formula, space group, case, functional, remark, result, measured
ordered GeS₀.₂₅Se₀.₇₅, Cmmm, -, SOGGA, -, E_form -0.25 eV atom⁻¹, -
α-niobium dioxide, -, -, HSE06, -, computed E_gap 1.46 eV, band gap 0.88 eV
zirconium trisulfide, Cmcm, -, HSE06+D3, -, electron effective mass 0.69 m0, -
KBaP, F4̄3m, "biaxial ε∥ = +1.2%, (110) plane", LDA, -, electron effective mass 0.24 m0, -
LaCuAl, P6̄m2, -, HSE06, doubtful: it includes the strain energy of another functional's geometry, E_form -0.35 eV atom⁻¹, -
Tl₂PdF₃Br, Amm2, "[001], [100] shear strain component = +6.75%", MS0, -, electron effective mass 0.89 m0, -
La₆SnPb₂, Amm2, cell parameters taken from La₆GePb₂, HSE06, -, computed E_gap 0.00 eV, -
Ti₆MoCu, Pmmm, -, HSE06, doubtful: it includes the strain energy of another functional's geometry, total-energy difference E − E(ordered I4/mmm) 6.538 meV per atom, -
Al6NP4As, P3m1, -, HSE06, -, computed smallest valence-to-conduction band gap at the same k-point 1.004 eV; hole conductivity effective mass (directional harmonic mean) 0.364 m0, -
Cd₂Hg₂STe₃, P3m1, -, HSE06, -, computed E_gap 0.24 eV, -
Sr2Ti2P2OF2, I4/mmm, -, SevenNet-0 (machine-learned potential), -, minimum optical phonon frequency ω_min at the Γ point (imaginary modes negative) 84.56 cm^-1, -
W₆Cu₇, R3̄m, uniaxial strain ∥ [11̄00]: +3%, r2SCAN, -, volume per atom 13.4 Å³/atom, -
Ta₂CoSi₂, P4/mbm, -, PBEsol, -, E_form -0.54 eV atom⁻¹, -
TiVSi, P4/nmm, -, SevenNet-0 (machine-learned potential), -, E_form -0.69 eV atom⁻¹, -
gallium selenide, Pnnm, -, TASK, -, computed smallest valence-to-conduction band gap at the same k-point 2.374 eV, "GaSe (P-6m2): smallest direct gap 2.13 eV (10 K, quoted from Cingolani 1988)"
Sc₂CoAlO₆, R3, -, mBEEF, doubtful: it includes the strain energy of another functional's geometry, E_form -3.04 eV atom⁻¹, -